Computed values

monoclinic Cu6Zn5Ge (space group P2/m), (001) facet, 12.7-Å-thick slab; LDA; calculated band gap: 0.00 eV
triclinic Cu2ZnSnS3Se (space group P1), tellurium at the sulfur position (Te_S) (site 2 of 3), on 1 of 12 sublattice sites; r2SCAN; lattice constant a: 5.529 Å; lattice constant b: 5.531 Å; lattice constant c: 6.767 Å; mean distance from the doped site to its 4 nearest neighbours: 2.601 Å; change in volume per atom: 2.486 %
monoclinic ordered W0.25Mo0.75SeTe (space group Cm), nanosheet, number of layers: 3; HSE06+D3; calculated smallest direct gap: 0.622 eV
Sc6As4TeS (space group C2/m); HSE12s; calculated band gap: 0.00 eV
tetragonal IrPtNi2Al4 (space group I4mm), (100) facet, 8.1-Å-thick slab; r2SCAN; density of states within about 0.2 eV of the Fermi level: 0.379 states/eV per atom
BaZrO3 (space group R-3c), (10-10) surface, 5.1 Å film; PBEsol; electron affinity: 1.37 eV
tetragonal SrIrCoB2 (space group I-4m2); HSE06; density of states within about 0.2 eV of the Fermi level: 0.061 states/eV per atom
monoclinic CoNiSi2 (space group P2_1), (100) facet, 8.8-Å-thick slab; LDA; density of states within about 0.2 eV of the Fermi level: 0.656 states/eV per atom
orthorhombic AgCuS (space group Pnma), (100) facet, 4.0-Å-thick slab; r2SCAN; calculated smallest direct gap: 0.203 eV; vs experimental value: bulk AgCuS (room-temperature orthorhombic (beta), Cmc21): band gap 0.9 eV (optical diffuse reflectance)
CaPt2 (space group P63/mmc); HSE06; density of states within about 0.4 eV of the Fermi level: 0.374 states/eV per atom
tetragonal Ti2WSi2 (space group P4/mbm), (100) facet, 9.7-Å-thick slab; HSE06; density of states within about 0.2 eV of the Fermi level: 0.571 states/eV per atom
TiZnIn2 (space group P4/mmm), Li substituting for Zn, 1 in 8; r2SCAN+SOC (remark: doubtful: it includes the strain energy of another functional's geometry); substitution energy: -0.60 eV
InAlO3, film with its surfaces parallel to the (100) planes, thickness: approx. 10 Å, indexing: ordered cell; HSE06; calculated smallest direct gap: 3.333 eV
hexagonal TiVC2 (space group P6_3/mmc), (11-20) facet, 4.5-Å-thick slab; r2SCAN (remark: doubtful: the cells may be in different spin or electronic states, so their differences needn't come from the stated change); surface energy: 3.36 J/m²
tetragonal RhPt (space group I4_1/amd), (110) facet, 5.4-Å-thick slab; HSE06; work function: 5.24 eV
SnGe9 (space group Cm); GFN1-xTB (tight binding); density of states within about 0.4 eV of the Fermi level: 0.067 states/eV per atom
Au3Cu2 (space group P-3m1); PET-MAD-S 1.6 (machine-learned potential); volume: 16.5 Å³ per atom
monoclinic Rb2AuCuTe2 (space group C2/m); r2SCAN; formation energy: -0.75 eV per atom
monoclinic Zr2NiS4 (space group Cm), (010) facet, 9.1-Å-thick slab; r2SCAN; surface energy: 0.97 J/m²
tetragonal Hf2TiCrN4 (space group I-4m2); HSE06; density of states within about 0.4 eV of the Fermi level: 0.266 states/eV per atom; spin polarisation near the Fermi level: 16.84 %; largest spin moment on one atom: 2.991 μB
monoclinic PtPd5 (space group C2/m); PBEsol (remark: without LO-TO splitting); highest zone-center phonon: 233 cm⁻¹
CsCl-type RuAl; MS-B86bl; density of states within about 0.4 eV of the Fermi level: 0.753 states/eV per atom
orthorhombic Mg3S2Se (space group Immm), (010) facet, 5.3-Å-thick slab; HSE06; calculated band gap: 3.45 eV
rhombohedral GeBi2Te4 (space group R-3m), sodium at the germanium position (Na_Ge), on 1 of 4 sublattice sites; LDA (remark: doubtful: it includes the strain energy of another functional's geometry); substitution energy: -1.07 eV